DFT results

trigonal Tm2O2(CN2) (space group P-3m1), temperature: 300 by HSE06 hybrid DFT -> lattice thermal conductivity along c at 300 K by the Boltzmann equation in HSE06 6.38 W/(m K)
orthorhombic Mg3ZnS4 (space group Pmn2_1), temperature: 300 by HSE06 hybrid DFT -> lattice thermal conductivity along c at 300 K by the Boltzmann equation in HSE06 14.43 W/(m K)
chalcopyrite copper gallium telluride (space group I-42d), temperature: 300 by HSE06 hybrid DFT -> lattice thermal conductivity along c at 300 K by the Boltzmann equation in HSE06 10.24 W/(m K) [measured: thermal conductivity = 7.4 W/(m K) (300 K)]
tetragonal hafnium oxide, temperature: 300 by HSE06 hybrid DFT -> lattice thermal conductivity along c at 300 K by the Boltzmann equation in HSE06 3.76 W/(m K) [measured: HfO2 (phase not stated): thermal conductivity = 1.73 W/(m K) (ceramic, density 9.0 g/cm3)]
orthorhombic ZnAlSbTe (space group Pca2_1), temperature: 300 by HSE06 hybrid DFT -> lattice thermal conductivity along c at 300 K by the Boltzmann equation in HSE06 12.54 W/(m K)
rhombohedral Be2SiO4 (beryllium silicate) (space group R-3), temperature: 300 by HSE06 hybrid DFT -> lattice thermal conductivity along c at 300 K by the Boltzmann equation in HSE06 80.77 W/(m K)
orthorhombic TiGeO4 (space group Cmmm), temperature: 300 by HSE06 hybrid DFT -> lattice thermal conductivity along c at 300 K by the Boltzmann equation in HSE06 26.81 W/(m K)
hexagonal Ba3SbBO3 (space group P6_3/mmc), temperature: 300 by HSE06 hybrid DFT -> lattice thermal conductivity along c at 300 K by the Boltzmann equation in HSE06 1.49 W/(m K)
wadsleyite (magnesium orthosilicate), temperature: 300 by HSE06 hybrid DFT -> lattice thermal conductivity along c at 300 K by the Boltzmann equation in HSE06 15.72 W/(m K) [measured: Mg2SiO4 (forsterite, Pnma): thermal conductivity = 3 W/(m K) (ceramic, 298 K)]
triclinic TaSbO4 (space group P-1), temperature: 300 by HSE06 hybrid DFT -> lattice thermal conductivity along c at 300 K by the Boltzmann equation in HSE06 1.38 W/(m K)
monoclinic Ag2MgSiSe3S (space group Pc), temperature: 300 by HSE06 hybrid DFT -> lattice thermal conductivity along c at 300 K by the Boltzmann equation in HSE06 0.73 W/(m K)
cubic Cu4TiTe4 (space group P-43m), temperature: 300 by HSE06 hybrid DFT -> lattice thermal conductivity along c at 300 K by the Boltzmann equation in HSE06 3.37 W/(m K)